Formula, Space group, experimental value, Method, V/N [Å^3/atom]
EuGeF₆, R3̄m, -, r2SCAN+rVV10, 12
K₂Li₂PbO₄, C2/m, -, r²SCAN, 13
Cs₂MgMn₄Sb₄, Amm2, -, r²SCAN, 31
BaSrAuCl₂F₃, Cmme, -, r²SCAN, 22
Li13Sn5, P-3m1, volume = 18.20 Å³/atom (diffraction), r²SCAN, 18
Th₃O₄S₂, Pnma, -, r2SCAN+rVV10, 17
Ba2BiNiO6, R-3m, -, r2SCAN+U, 15
Nb₃Te, Pm3̄n, -, r²SCAN, 18
CuMn₂Ge₂O₆(OH)₄, P2₁/c, -, PBE0, 9
Nb2MoRh, P42/mmc, -, r²SCAN, 16
K3As7, R-3, -, r2SCAN+rVV10, 33
CsCu₂Sc₃Te₆, C2/m, -, r2SCAN+rVV10, 29
HTeOF₅, P2₁, -, r2SCAN+D4, 13
Ca5CdSn3, R-3m, -, PBEsol, 30
GdCrReB6, Imm2, -, r²SCAN, 10
Pd₃Cu₄, R3̄m, -, r²SCAN, 13
Y₃NiAl₃Si₂, P6̄2m, -, PBE, 19
Ra₂SrMoO₆, Fm3̄m, -, r²SCAN, 16
Sr₂ZrTiO₆, I4/m, -, r2SCANh, 13
AgRuF₈, P1̄, -, PBE, 16
Sr4Ni2Mn2O11, R-3m, -, r²SCAN, 13
Ru₂Rh₄Pt₃B, C2/m, -, r²SCAN, 14
AgCoF5, C2/c, "volume = 13.41 Å³/atom (293 K, diffraction)", r²SCAN, 14
VTc3Ru2Rh2, Pmm2, -, r²SCAN, 14